DFT results

Ba2ZnCd3Al2Si2 in C2
functional: hybrid DFT (HSE06)
theoretical band gap: 0.00 eV

Mg2HgZn2Te5 in No. 160
functional: DD-r2SCANH
theoretical band gap: 1.75 eV

TaRu2Al3 in P4mm
functional: WC
theoretical band gap: 0.00 eV

MnCo2 in No. 227
functional: hybrid DFT (HSE06)
theoretical band gap: 0.00 eV

AgCuCl6 in No. 149
functional: PBEsol+DMFT
theoretical band gap: 0.00 eV

Zn2Sc3InO8 in No. 166, on the lattice of Zn2Al3InO8
functional: sX-LDA
theoretical band gap: 5.12 eV

ReMoB2 in No. 38, on the lattice of ReCrB2
functional: HSEsol
theoretical band gap: 0.00 eV

La2SeO5 in No. 39
functional: TPSSh
theoretical band gap: 4.55 eV

SnPtS4 in P-3m1, at 0.5 GPa
functional: PBE0
theoretical band gap: 2.21 eV

K2TlTaSe4 in No. 121, -1.2% biaxial strain in the (001) plane
functional: r2SCAN+D3(BJ)+SOC
theoretical band gap: 2.31 eV

YScCu2O2Te2 in No. 99
functional: hybrid DFT (HSE06)
theoretical band gap: 1.22 eV

SrAu2As2 in I4/mmm
functional: HSE12s
theoretical band gap: 0.00 eV

rock salt magnesium selenide in No. 225, +3.6% shear strain between [110] and [001]
functional: HSE03
theoretical band gap: 2.24 eV
measured: unstrained MgSe (zincblende, F-43m): band gap = 4.0 eV

ordered Mg0.25Zn0.75O in No. 215, -3% uniaxial strain along [001]
functional: r2SCAN+D3(BJ)
theoretical band gap: 1.77 eV
measured: Mg0.25Zn0.75O (alloy, wurtzite, P63mc): band gap = 3.8 eV (film, 300 K, optical absorption)

ordered MgSe0.75Te0.25 in No. 8, +1% uniaxial strain along [010], other dimensions held
functional: DFT-PBEsol
theoretical band gap: 1.96 eV

GePtS2Se2 in No. 44, on the lattice of SnPtS2Se2
functional: DFT (r2SCAN)
theoretical band gap: 0.56 eV

NbSn3S8 in No. 164, at 2 GPa
functional: rVV10
theoretical band gap: 0.00 eV

Hf2TaZr3N6 in No. 155
functional: r2SCAN-L
theoretical band gap: 0.00 eV

Cs4TlI4Cl in I4, +0.8% uniaxial strain along [100]
functional: DD-RSH-CAM
theoretical band gap: 6.15 eV

TlCu2InCl6 in No. 148, at 4 GPa
functional: hybrid DFT (HSE06)
theoretical band gap: 3.25 eV

KScSe2 in No. 164
functional: DD-r2SCANH
theoretical band gap: 2.88 eV

BaClBr in No. 62
functional: DD-r2SCANH
theoretical band gap: 7.66 eV

TiAuAl in No. 216, on the lattice of HfAuAl
functional: DD-r2SCANH
theoretical band gap: 0.88 eV

Ba2HfSe4 in I4/mmm, +0.5% biaxial strain in the (001) plane
functional: DD-RSH-CAM
theoretical band gap: 1.37 eV

ordered BaS0.25Se0.75 in No. 65, +1.2% biaxial strain in the (100) plane
functional: r2SCAN-L
theoretical band gap: 2.26 eV

ordered AlP0.75As0.25 in No. 115, +0.8% uniaxial strain along [100]
functional: DFT (LDA)
theoretical band gap: 1.28 eV

Ba4Ag in No. 221
functional: DFT (LDA)
theoretical band gap: 0.00 eV

3R-TaS2 in R3m, +1% biaxial strain in the (0001) plane
functional: HSEsol
theoretical band gap: 0.00 eV

Mo2IrRh in No. 123
functional: hybrid DFT (HSE06)
theoretical band gap: 0.00 eV

Ti3Ir2PtAl3 in No. 189
functional: DFT (r2SCAN)
theoretical band gap: 0.00 eV

V5W4 in P-3m1
functional: DFT-PBEsol
theoretical band gap: 0.00 eV

Co2HfSi2 in No. 139
functional: HISS+SOC
theoretical band gap: 0.00 eV